Experiment gives SrLiAs (Pnma) a volume of 23.13 Å³/atom (295 K, diffraction). When SrLiAs (P63/mmc) is calculated with optPBE-vdW, the average volume per atom is 24 Å³ per atom.

When W4Mo3 (I4/mmm) (uniaxial strain ∥ [110]: +1%) is calculated with DFT-r2SCAN, the average volume per atom is 16 Å³ per atom.

When W2MoS2Se2Te2 (P3m1) is calculated with r2SCAN+D3(BJ), the average volume per atom is 22 Å³ per atom.

When WAl8 (I4/mmm) (under biaxial strain of +1% in the (001) plane) is calculated with DFT-r2SCAN, the average volume per atom is 16 Å³ per atom.